DFT-PBEsol gives zinc-blende CdO a mean atomic volume of 16.1 Å³/atom. Experiment gives CdO (Fm-3m) a volume of 12.95 Å³/atom (diffraction).

PBEsol+D3(BJ) gives the ordered Cd₀.₅Zn₀.₅O(112̄0) surface (P3m1) (10.1 Å film) an ionization energy of 5.77 eV.

DFT-PBEsol gives the Bi₂O₂Se(101) surface (I4/mmm) (7.4 Å film) an electron affinity of 3.07 eV.

Tersoff (force field) predicts that the (100) surface of CSi2 (Imm2) (4.8 Å film) has a surface energy of 1.70 J m⁻².

r2SCAN+D3(BJ) gives the (10-10) surface of C14 HfAl2 (P63/mmc) (4.5 Å film) a calculated E_gap of 0.00 eV.

DFT-PBEsol gives ordered Cd₀.₂₅Mg₀.₅Zn₀.₂₅O (Pm) a mean atomic volume of 12.9 Å³/atom.

DFT-PBE predicts that LaNi2P2 (I4/mmm) has a density of states N(E) averaged over approximately E_F ± 0.2 eV of 0.388 states/eV per atom.

PBEsol+D3 gives a sheet of InTe (P63/mmc) (1 layer) an ionization energy of 5.26 eV.

DFT-PBE gives Ga₅Al₃N₃Sb₃As₂ (P3m1) a density of states N(E) averaged over approximately E_F ± 0.4 eV of 0.194 states/eV per atom.

DFT-PBEsol gives ordered Sn₀.₂₅Ge₀.₇₅Te (Cm) a calculated E_g^dir of 0.293 eV.

DFT-PBE gives ordered Hf₀.₅Ti₀.₅N (Pmmn) a Debye temperature from elastic constants of 606.9 K.

DFT-r2SCAN predicts that a neutral vacancy on the copper sublattice (site 2 of 3) in SrHfCu₁₀ (P6/mmm) (36-atom cell, from the pure elements) has a defect formation enthalpy ΔH_f of 1.04 eV.

rev-vdW-DF2 predicts that Sc2Hf2CuAg3 (I4mm) has a mean atomic volume of 19.1 Å³/atom.

DFT-PBEsol predicts that the (001) surface of PbSn (Pmma) (13.4 Å film) has a density of states N(E) averaged over approximately E_F ± 0.2 eV of 0.712 states/eV per atom.

PET-MAD-S 1.6 (machine-learned potential) predicts that LiAg₂In₂ (R3̄m) (remark: doubtful: the cell and its end members may not have kept one structure) has a Li₃In₂–Ag₃In₂ mixing energy (R3̄m endmembers as reference) of -36.86 meV per atom.

DFT-r2SCAN gives a two-dimensional crystal of CdI2-type SnSe₂ (2 layers) an electron affinity of 5.32 eV. As measured, SnSe2 (P-3m1) has an electron affinity of 5.18 eV (n-type).